DFT results

NaLiTe [P-62m] by GGA-PBEsol -> average volume per atom 24.0 A^3/atom [experimental value: NaLiTe (Pnma): volume 25.07 Å³/atom (diffraction)]
ScRhAu2 [P4/mmm] by LDA -> average volume per atom 15.9 A^3/atom
La₂Ir₂Zn [Immm] by LDA -> average DOS within approximately ±0.2 eV of the Fermi level 0.674 states/eV per atom
KCo₂P₂ [I4/mmm] by GGA-PBEsol -> ΔH_f -0.64 eV per atom
NiRe2O8 [P-3m1], +1% biaxial strain in the (0001) plane by rVV10 -> net spin moment 0.18 μB per atom
EuOCl [R-3m] by LDA (VWN) -> calculated bandgap 0.00 eV
Cu2CdTiS2Se2 [C2] by HSE -> calculated bandgap 1.57 eV
Cd₂Mg₃ZnTe₆ [P1] by PBEsol+U -> directionally averaged hole effective mass (harmonic mean) 0.283 m_0
Ti₃SiN₂ [P6₃/mmc] by r²SCAN+SOC -> ΔH_f -1.53 eV per atom
PbSi₂CGe₂ [Imm2], on the lattice of SnSi2CGe2 by BEEF-vdW -> average DOS within approximately ±0.2 eV of the Fermi level 0.271 states/eV per atom
Ti₂ZnAl [P4/mmm] by LDA -> average DOS within approximately ±0.2 eV of the Fermi level 0.939 states/eV per atom, avg. Fermi velocity v_F 2.830 10⁵ m/s
TiNb [Cmmm] by r²SCAN -> average volume per atom 17.3 A^3/atom
SrAuSi₃ [Fmm2] by GGA-PBEsol -> average volume per atom 19.0 A^3/atom
Ta₂Rh₂In [I4/mmm] by optPBE-vdW -> average volume per atom 17.4 A^3/atom
Sr₃SiO₅ [P-43m] by r²SCAN (remark: doubtful: two programs disagree under PBEsol) -> ΔH_f -3.18 eV per atom
Rh₂Sb [P6₃/mmc] by GGA-PBEsol -> average volume per atom 17.5 A^3/atom [experimental value: Rh2Sb (Pnma): volume 15.89 Å³/atom (diffraction)]